## MgV2Si4O11HF in No. 2
r2SCAN+U results
largest atomic moment: 2.22 μB
magnetisation: 0.00 T
lead of parallel spins over the best other order: -113 meV per magnetic atom

## Al5Mg19Ba6 in No. 216
r²SCAN results
largest atomic moment: 0.75 μB
magnetisation: 0.05 T
size of the spin polarisation at Fermi level: 13 %

## Si6O25P5 in No. 1
r²SCAN results
remark: the magnetic order is undecided
largest atomic moment: 0.23 μB
magnetisation: 0.03 T
lead of parallel spins over the best other order: 0.0 meV per magnetic atom

## VAl2O4 in No. 91
r²SCAN results
largest atomic moment: 2.04 μB
magnetisation: 0.00 T
lead of parallel spins over the best other order: -313 meV per magnetic atom

## Mg14CuCaO16 in No. 47
r2SCAN+U+rVV10 results
largest atomic moment: 0.68 μB
magnetisation: 0.00 T
lead of parallel spins over the best other order: -20 meV per magnetic atom

## Ag3V4O12 in C2/m
r²SCAN results
remark: the magnetic order is undecided
largest atomic moment: 0.38 μB
magnetisation: 0.00 T
lead of parallel spins over the best other order: -0.4 meV per magnetic atom

## AmZnCsS3 in No. 63
r²SCAN results
remark: the magnetic order is undecided
largest atomic moment: 5.87 μB
magnetisation: 0.41 T
lead of parallel spins over the best other order: 0.0 meV per magnetic atom

## Ti4CrCo8Si16O51 in No. 1
r2SCAN+U+rVV10 results
remark: the magnetic order is undecided
largest atomic moment: 2.58 μB
magnetisation: 0.25 T
lead of parallel spins over the best other order: 0.0 meV per magnetic atom

## Mo2O3 in No. 60
r2SCAN+U results
largest atomic moment: 1.69 μB
magnetisation: 0.00 T
lead of parallel spins over the best other order: -155 meV per magnetic atom

## Ca14NaB5N15 in No. 83
r²SCAN results
remark: the magnetic order is undecided
largest atomic moment: 0.69 μB
magnetisation: 0.01 T
size of the spin polarisation at Fermi level: 26 %

## LiNd5Cu2Ta(SO4)6(TeO3)6 in P1
r2SCAN+U results
remark: 4f moments left out; the magnetic order is undecided
largest atomic moment: 0.72 μB
magnetisation: 0.01 T
lead of parallel spins over the best other order: 0.0 meV per magnetic atom

## Al4Pd2Ni13Si in No. 83
r²SCAN results
largest atomic moment: 0.38 μB
magnetisation: 0.20 T
size of the spin polarisation at Fermi level: 65 %
lead of parallel spins over the best other order: 22 meV per magnetic atom

## PdFe3 in No. 129
r²SCAN results
largest atomic moment: 3.15 μB
magnetisation: 2.06 T
size of the spin polarisation at Fermi level: 63 %
lead of parallel spins over the best other order: 4 meV per magnetic atom

## Cr9Te16 in P-3m1
r2SCAN+rVV10 results
remark: the magnetic order is undecided
largest atomic moment: 3.20 μB
magnetisation: 0.00 T
size of the spin polarisation at Fermi level: 0.00 %
lead of parallel spins over the best other order: -2 meV per magnetic atom

## VS2 in No. 190
r2SCAN+rVV10 results
largest atomic moment: 0.92 μB
magnetisation: 0.00 T
lead of parallel spins over the best other order: -2 meV per magnetic atom

## MnNiF4 in No. 14
r2SCAN+U results
largest atomic moment: 4.25 μB
magnetisation: 0.53 T
lead of parallel spins over the best other order: -17 meV per magnetic atom

## V2CaO4 in No. 141
HSE results
largest atomic moment: 1.55 μB
magnetisation: 0.00 T
lead of parallel spins over the best other order: -4 meV per magnetic atom
observed: V2CaO4 (antiferromagnetic low-temperature phase, P21/c): ordered moment 1.06 μB (for V, neutron powder diffraction)

## Mg2RhV3O8 in R-3m
r²SCAN results
largest atomic moment: 1.52 μB
magnetisation: 0.47 T
lead of parallel spins over the best other order: 1 meV per magnetic atom

## Ag20Bi3RuF32 in I-4
HSEsol results
remark: the magnetic order is undecided
largest atomic moment: 3.45 μB
magnetisation: 0.08 T

## Ca5La4Ge10 in Amm2
r²SCAN results
largest atomic moment: 0.06 μB
magnetisation: 0.01 T
size of the spin polarisation at Fermi level: 4 %
lead of parallel spins over the best other order: 14 meV per magnetic atom

## Ca3EuCl4F4 in P4mm
r²SCAN results
remark: the magnetic order is undecided
largest atomic moment: 6.75 μB
magnetisation: 0.38 T
lead of parallel spins over the best other order: 0.0 meV per magnetic atom

## ZnFe2Se4O16 in No. 2
r2SCAN+U results
remark: the magnetic order is undecided
largest atomic moment: 4.04 μB
magnetisation: 0.00 T
lead of parallel spins over the best other order: -2 meV per magnetic atom

## Au3Co2Nb3 in No. 10
r²SCAN results
largest atomic moment: 1.64 μB
magnetisation: 0.00 T
size of the spin polarisation at Fermi level: 0.00 %
lead of parallel spins over the best other order: -29 meV per magnetic atom

## V2AgO6 in No. 2
r2SCAN+U+rVV10 results
largest atomic moment: 0.43 μB
magnetisation: 0.00 T
lead of parallel spins over the best other order: -23 meV per magnetic atom